First-principles data

At the r2SCAN+rVV10 level, monoclinic Bi₃La₄Te (P2/c) (+1% biaxial strain in the (100) plane) shows a volume of 36 Å³ per atom.
At the SG4 level, orthorhombic Ru₃AgNi₂Pt₂ (Pmm2) shows a density of states within about 0.4 eV of the Fermi level of 1.240 states/eV per atom.
According to rev-vdW-DF2, monoclinic BiSe₂ (bismuth diselenide) (C2/m) (+0.75% biaxial strain in the (001) plane) has a volume of 28 Å³ per atom.
According to DFT-LDA, tetragonal Sn₂Mn₂U (I4/mmm) (remark: not the ground state; doubtful: the average over energy may be far from the value at the Fermi level itself, and can even change the other way) has a density of states within about 0.2 eV of the Fermi level of 2.124 states/eV per atom.
At the r2SCAN meta-GGA level, rhombohedral VNiLa₂O₆ (R3̄) (at 1.5 GPa) shows a lattice constant a of 5.530 Å, a lattice constant c of 13.27 Å, a density of 6.855 g/cm³, a mean distance to the nearest neighbour of 2.027 Å, a shortest distance from O to its first shell of neighbours of 1.919 Å and a longest distance from O to its first shell of neighbours of 2.032 Å.
According to r2SCAN meta-GGA, Nb8Al (I4/mmm) (on the lattice of Nb8In) has a mean distance to the nearest neighbour of 2.866 Å and a mean distance from the Al site to its 8 nearest neighbours of 2.873 Å.
According to PET-OMAD-S (machine-learned potential), tetragonal Sn₂HgMgP₄ (I4̄) has a formation energy of -0.1 eV per atom.
Measurements on PbSe (Fm-3m) find a volume of 28.67 Å³/atom (298 K, diffraction). According to SCAN, B2 lead(II) selenide has a volume of 26 Å³ per atom.
According to HSE06 hybrid DFT, monoclinic Cu₂ScLaCa₂Se₆ (Pm) has a calculated band gap of 1.4 eV.
According to r2SCAN meta-GGA, Cu2ZnSiSe4 (Pmn21) (at 1 GPa) has a median energy of the optical transitions of 5.152 eV.
At the DFT (PBEsol) level, W7Ni (I4/mmm) (on the lattice of Ta7Ni) (remark: doubtful: the average over energy may be far from the value at the Fermi level itself, and can even change the other way) shows a density of states within about 0.2 eV of the Fermi level of 0.820 states/eV per atom.
According to GLLB-SC, trigonal Pb₃Cl₄Br₂ (P3̄m1) has an electron effective mass of 0.51 electron masses.
According to AM05, cubic TlCaO₃ (Pm3̄m) has a density of states within about 0.2 eV of the Fermi level of 0.253 states/eV per atom.
According to PET-OMAD-S (machine-learned potential), triclinic Ag₃LiC₄N₄S₄ (P1) (remark: without LO-TO splitting) has a highest zone-center phonon of 2153 cm⁻¹.
Experimentally, HfO2 (P21/c) has a = 5.116, b = 5.172, c = 5.295 Å (on the paper's own axes) and a density of 10.108 g/cm³ (monoclinic, baddeleyite type, 298 K, X-ray density). At the DFT (PBEsol) level, monoclinic hafnia shows a lattice constant a of 5.078 Å, a lattice constant b of 5.157 Å, a lattice constant c of 5.246 Å, a density of 10.32 g/cm³, a mean distance to the nearest neighbour of 2.065 Å and a β of the conventional cell of 99.65 °.
According to BEEF-vdW, cubic Co₃Cr (Pm3̄m) has a volume of 11 Å³ per atom.
In experiments on unstrained NpBr3 (P63/m), the volume is 29.73 Å³/atom (diffraction). At the DFT (PBEsol) level, hexagonal NpBr₃ (neptunium tribromide) (P6₃/m) (+2.4% biaxial strain in the (0001) plane) shows a volume of 29 Å³ per atom.
According to DFT (PBEsol), monoclinic AgRhP₂O₈ (C2/m) (+1% biaxial strain in the (001) plane) (remark: doubtful) has a volume of 12 Å³ per atom.
According to DFT (PBEsol), tetragonal NiFeCu₂Zr₈ (P422) has a density of states within about 0.4 eV of the Fermi level of 1.213 states/eV per atom.
At the r2SCAN+rVV10 level, trigonal Ti₂W₂S₃Te₅ (P3m1) shows a volume of 23 Å³ per atom.
At the r2SCAN meta-GGA level, tetragonal Cu₂SrGeO₄ (I4̄2m) shows a volume of 13 Å³ per atom.
Experimentally, unstrained Sn (Fd-3m) has a band gap of 0 eV (at an unstated temperature). According to r2SCAN meta-GGA, orthorhombic Sn (tin) (Cmcm) (+3% biaxial strain in the (001) plane) (remark: doubtful: the gap is so narrow that the bands may be crossed or inverted) has a calculated smallest direct gap of 0.181 eV.
At the SCAN level, GaB4AsSb4 (Cm) (-3.6% biaxial strain in the (001) plane) shows a calculated band gap of 0.0 eV.
At the PET-MAD-S 1.6 (machine-learned potential) level, cubic AlAg₂NaF₆ (Fm3̄m) shows a volume of 12 Å³ per atom.